First-principles data

crystal & space group & system & theory & remark & result & experiment \\
\hline
Ag$_{9}$Cu intermetallic & C2/m, no. 12 & - & PET-OMAD-S (machine-learned potential) & - & lowest ω$_{opt}$(Γ) (< 0 if imaginary) 68.25 cm⁻¹ & - \\
hafnium zirconium tantalum sulfide (HfZrTaS$_{6}$) & P3m1, no. 156 & Nb$_\text{Ta}$, 1 in every 4 substituted & PBEsol+DMFT & - & largest screened d-shell local moment in the paramagnetic phase 0.409 Bohr magnetons; largest unscreened (instantaneous) d-shell local moment 1.736 Bohr magnetons & - \\
ordered CuHg$_{2}$AlTe$_{0.5}$Se$_{3.5}$ & Pm, no. 6 & - & PET-OMat-S (machine-learned potential) & - & volume 27 Å³/atom & - \\
Ru2IrSi3 & P4/mmm & (110) surface, 10.4 Å film & DFT-LDA & doubtful: it includes the strain energy of another functional's geometry & E$_{surf}$ 1.3 J m-2 & - \\
Sc$_{2}$Ag$_{3}$ intermetallic & I4/mmm, no. 139 & (110) surface, 9.8 Å slab & r2SCAN meta-GGA & - & WF 4.0 eV & - \\
BaPt2As2 & I4/mmm & neutral Pt vacancy, 25-atom cell & DFT (PBEsol) & - & electronic DOS in a window of about ±0.4 eV centered on the Fermi energy 0.459 states/eV per atom & - \\
Sr3CaGe2S8 & C2 & - & DFT (PBEsol) & - & volume 26 Å³/atom & - \\
Fe$_{3}$Co$_{5}$ intermetallic & P3m1, no. 156 & Au$_\text{Co}$ (site 1 of 5), with 20% gold & r2SCAN meta-GGA & doubtful & total magnetization of the cell 15.72 Bohr magnetons & - \\
zinc carbide (ZnC) & P$\bar{3}$m1, no. 164 & Si$_\text{C}$, 1 in every 18 substituted & DFT-LDA & - & electronic DOS in a window of about ±0.4 eV centered on the Fermi energy 0.162 states/eV per atom & - \\
yttrium(III) oxide & - & thin film exposing the (001) face, thickness ~13 Å, Sc replacing the outermost Y atoms & HSE06 hybrid DFT & - & conduction band minimum below the vacuum level 1.4 eV & - \\
CrFe$_{2}$Rh$_{3}$ intermetallic & Cmmm, no. 65 & - & PET-OMat-S (machine-learned potential) & without LO-TO splitting & highest optical phonon frequency at Γ 258 cm⁻¹ & - \\
Pd5SnSe2 & I4/mmm & sheet, 1 layer & BEEF-vdW & - & ΔE$_{f}$ -0.3 eV per atom & - \\
silver molybdenum bromide (Ag$_{2}$MoBr$_{6}$) & - & V$_\text{Ag}^{×}$ in a sheet, supercell of 36 atoms & HSE03 & - & total magnetization of the cell 7 Bohr magnetons; largest atomic spin magnetic moment 1.856 Bohr magnetons & - \\
W$_{3}$TaSSe$_{7}$ & Cm, no. 8 & - & r2SCAN+SOC & - & electronic DOS in a window of about ±0.4 eV centered on the Fermi energy 0.241 states/eV per atom & - \\
indium bismuth telluride (InBiTe$_{2}$) & Cm, no. 8 & - & MACE-MPA-0 (machine-learned potential) & - & G$_{VRH}$ 12.12 GPa; isotropic Young's modulus in the Voigt–Reuss–Hill (VRH) scheme 31.42 GPa; C$_{11}$ 41.77 GPa; C$_{12}$ 16.80 GPa; C$_{13}$ 17.30 GPa; C$_{33}$ 45.39 GPa & - \\
ZrRuFeSn intermetallic & F$\bar{4}$3m, no. 216 & (110) surface, 11.1 Å slab & HSE06 hybrid DFT & - & largest atomic spin magnetic moment 2.776 Bohr magnetons & - \\
ordered Ba$_{2}$AsCl$_{0.5}$I$_{0.5}$ & P2/m, no. 10 & Cl$_\text{As}^{×}$ (site 1 of 2), 32-atom cell, chemical potentials of the pure elements & r2SCAN+rVV10 & - & energy of formation -0.9 eV & - \\
Ta3Au2 & I4/mmm & - & r2SCAN meta-GGA & - & ΔE$_{f}$ -0.2 eV per atom & - \\
Y$_{3}$ScAl$_{4}$ intermetallic & P4/mmm, no. 123 & Sn$_\text{Al}$ (8-fold site), 1 in every 16 substituted & MACE-MPA-0 (machine-learned potential) & - & energy of substitution -0.2 eV & - \\
Ni3Al & P63/mmc & - & DFT-LDA & - & electronic DOS in a window of about ±0.2 eV centered on the Fermi energy 1.167 states/eV per atom; spin polarization near E$_{F}$ -16.80 %; largest atomic spin magnetic moment 0.100 Bohr magnetons & Ni3Al (cubic Cu3Au type (L1_2), Pm-3m): ordered moment = 0.075 μB (for Ni, magnetisation) \\
Ga$_{4}$In$_{2}$Te$_{5}$Se & Cm, no. 8 & ultrathin sheet, number of layers: 2 & HISS & - & calculated lowest direct band-gap energy E$_{dir}$ 2.191 eV; hole conductivity effective mass (directional harmonic mean) 0.542 m₀ & - \\
TiRuFeAl intermetallic & F$\bar{4}$3m, no. 216 & Cu$_\text{Ru}$, 1 in every 8 substituted & DFT (PBEsol) & - & electronic DOS in a window of about ±0.4 eV centered on the Fermi energy 0.880 states/eV per atom; spin polarization near E$_{F}$ -29.21 %; total magnetization of the cell 3.718 Bohr magnetons; largest atomic spin magnetic moment 0.547 Bohr magnetons & - \\
TiSiO4 & - & (010) film, about 9 Å thick (on the ordered crystal's own axes) & HSE06 hybrid DFT & - & calculated lowest direct band-gap energy E$_{dir}$ 3.976 eV & - \\
Ca$_{4}$Ag$_{2}$ZnGa intermetallic & R$\bar{3}$m, no. 166 & (11$\bar{2}$0) surface, 12.8 Å slab & r2SCAN+D3(BJ)+SOC & - & WF 3.1 eV & - \\